{"compound": "C4H14N2O10Te2V2", "space_group": "P21/c", "method": "r2SCAN+U+rVV10", "volume [Å³/atom]": 9.6, "measured": "volume 9.90 Å³/atom (100 K, diffraction)"}
{"compound": "KNaPt(CN)4·3H2O", "space_group": "Cc", "method": "r2SCAN+rVV10", "volume [Å³/atom]": 12.4, "measured": "volume 13.18 Å³/atom (diffraction)"}
{"compound": "KTl2UTe4", "space_group": "P2/m", "method": "r2SCAN+rVV10", "volume [Å³/atom]": 36.0}
{"compound": "PrMoO4Cl", "space_group": "P21/c", "method": "DFT-r2SCAN", "volume [Å³/atom]": 15.8}
{"compound": "AlPu3S6", "space_group": "Cmc21", "method": "DFT-r2SCAN", "volume [Å³/atom]": 24.2}
{"compound": "PdPtAuZn", "space_group": "P4mm", "method": "DFT-r2SCAN", "volume [Å³/atom]": 15.1}
{"compound": "In2Ti3S6", "space_group": "P-1", "method": "DFT-r2SCAN", "volume [Å³/atom]": 22.8}
{"compound": "TaMo7", "space_group": "P4/mmm", "method": "DFT-r2SCAN", "volume [Å³/atom]": 15.9}
{"compound": "Ba3YZr2O9", "space_group": "P-3m1", "method": "DFT-r2SCAN", "volume [Å³/atom]": 15.7}
{"compound": "K3CuO3", "space_group": "P-1", "method": "DFT-r2SCAN", "volume [Å³/atom]": 17.0}
{"compound": "Mg3Pt2Al", "space_group": "Fd-3m", "method": "DFT-r2SCAN", "volume [Å³/atom]": 17.2, "measured": "volume 17.12 Å³/atom (diffraction)"}
{"compound": "NaLiIn2Te4", "space_group": "I-4", "method": "r2SCAN+rVV10", "volume [Å³/atom]": 35.3}
{"compound": "BaMg5Si3", "space_group": "Cmcm", "method": "DFT-r2SCAN", "volume [Å³/atom]": 23.1}
{"compound": "CsEuZnTe3", "space_group": "Cmcm", "method": "r2SCAN+rVV10", "volume [Å³/atom]": 36.8}
{"compound": "NiSe2O5", "space_group": "C2/c", "method": "r2SCAN+U+rVV10", "volume [Å³/atom]": 13.0}
{"compound": "Cu5AuZn6", "space_group": "Cmmm", "method": "DFT-r2SCAN", "volume [Å³/atom]": 13.0}